Computed values

At the MACE-MPA-0 (machine-learned potential) level, CoNi$_2$Cu (P3m1) shows an E$_{form}$ of 0.0 eV per atom.

According to DFT (PBE), manganese tetraphosphide (MnP$_4$) (I4/mmm) (I4/mmm starting geometry) (remark: not the ground state; doubtful: it includes the strain energy of another functional's geometry) has an E$_{form}$ of 0.2 eV per atom.

According to DFT (LDA), SiGe (C2/c) has an E$_{form}$ of 0.1 eV per atom.

At the SevenNet-0 (machine-learned potential) level, Al$_3$PAsSb (Imm2) shows an E$_{form}$ of -0.4 eV per atom.

At the DFT (r2SCAN) level, zirconium germanate (ZrGeO$_4$) (Cmmm) shows an E$_{form}$ of -2.7 eV per atom.

At the DFT (LDA) level, LaLuSc$_2$O$_6$ (I$\bar{4}$2m) (remark: doubtful: it includes the strain energy of another functional's geometry) shows an E$_{form}$ of -3.8 eV per atom.

At the DFT (PBEsol) level, LaH2 (P42/mnm) shows an E$_{form}$ of -0.4 eV per atom. When LaH2 (Fm-3m) is measured, the formation enthalpy is -190 kJ/mol, or -0.67 eV/atom.

At the SevenNet-l3i5 (machine-learned potential) level, AlScN$_2$ (P4/mmm) shows an E$_{form}$ of -1.4 eV per atom.

At the PW91 level, MgZnSe2 (R3m) (remark: doubtful: it includes the strain energy of another functional's geometry) shows an E$_{form}$ of -1.0 eV per atom.

According to PBE+D3(BJ), AgCu$_2$Al (P3m1) (remark: doubtful: it includes the strain energy of another functional's geometry) has an E$_{form}$ of -0.1 eV per atom.

According to DFT (PBE), umangite (Cu$_3$Se$_2$) (remark: doubtful: it includes the strain energy of another functional's geometry) has an E$_{form}$ of -0.1 eV per atom. Measurements on it find a formation enthalpy of -94.6 kJ/mol, or -0.1961 eV/atom (powder, 298.15 K, EMF).

At the DFT (PBEsol) level, B$_4$NPAs$_2$ (R3m) shows an E$_{form}$ of 0.0 eV per atom.

At the DFT (PBE) level, La$_2$TiNiS$_6$ (Fm$\bar{3}$m) (remark: doubtful: it includes the strain energy of another functional's geometry) shows an E$_{form}$ of -1.3 eV per atom.

According to DFT (r2SCAN), half-Heusler ScNiSb has an E$_{form}$ of -1.0 eV per atom.

According to MACE-MPA-0 (machine-learned potential), barium indium tantalate (Ba$_2$InTaO$_6$) (P4/mmm) has an E$_{form}$ of -2.8 eV per atom.

According to RPBE, NiCuAl$_2$ (P$\bar{6}$m2) (remark: doubtful: it includes the strain energy of another functional's geometry) has an E$_{form}$ of -0.3 eV per atom.

According to DFT (PBE), BaCd3Se4 (Pm-3m) has an E$_{form}$ of -0.7 eV per atom.

At the MACE-MPA-0 (machine-learned potential) level, WP (P-6m2) shows an E$_{form}$ of -0.3 eV per atom.

At the MACE-MPA-0 (machine-learned potential) level, chromium disilicide (CrSi$_2$) (P6$_4$22) shows an E$_{form}$ of -0.3 eV per atom. Measurements on CrSi2 (P6422) find a formation enthalpy of -23.1 kcal/mol, or -0.334 eV/atom (298 K).

According to DFT (LDA), AlB$_3$N$_3$Sb (Pmm2) (remark: doubtful: it includes the strain energy of another functional's geometry) has an E$_{form}$ of -0.2 eV per atom.

According to DFT (PBE), TaCr$_6$Sn$_2$Ge$_4$ (P6/mmm) has an E$_{form}$ of 0.1 eV per atom.

According to DFT (PBE), Zr$_5$SiN$_8$ (I$\bar{4}$) has an E$_{form}$ of -1.3 eV per atom.

At the RPBE level, Hf$_2$NbN$_2$ (R3m) (remark: doubtful: it includes the strain energy of another functional's geometry) shows an E$_{form}$ of -1.2 eV per atom.

According to DFT (PBEsol), CrTiHfN3 (P3m1) has an E$_{form}$ of -1.5 eV per atom.

At the DFT (r2SCAN) level, HfZrSe$_4$ (Pc) (remark: doubtful: it includes the strain energy of another functional's geometry) shows an E$_{form}$ of -1.4 eV per atom.

At the DFT (PBE) level, WMoO$_6$ (Cmmm) shows an E$_{form}$ of -2.0 eV per atom.

According to DFT (PBEsol), BaSrTi2O6 (P4/mmm) has an E$_{form}$ of -3.3 eV per atom.

According to DFT (PBEsol), ScH$_2$F (P4/mmm) has an E$_{form}$ of -1.4 eV per atom.

According to DFT (PBE), Mo$_4$Mn$_2$B (Fd$\bar{3}$m) has an E$_{form}$ of 0.0 eV per atom.

At the DFT (LDA) level, Sn2PbSi (R3m) (remark: doubtful: it includes the strain energy of another functional's geometry) shows an E$_{form}$ of 0.2 eV per atom.

According to DFT (LDA), MoReSe4 (P-6m2) (remark: doubtful: it includes the strain energy of another functional's geometry) has an E$_{form}$ of -0.4 eV per atom.

According to WC, Sn$_3$Zr$_2$TiO$_9$ (Amm2) (remark: doubtful: it includes the strain energy of another functional's geometry) has an E$_{form}$ of -2.4 eV per atom.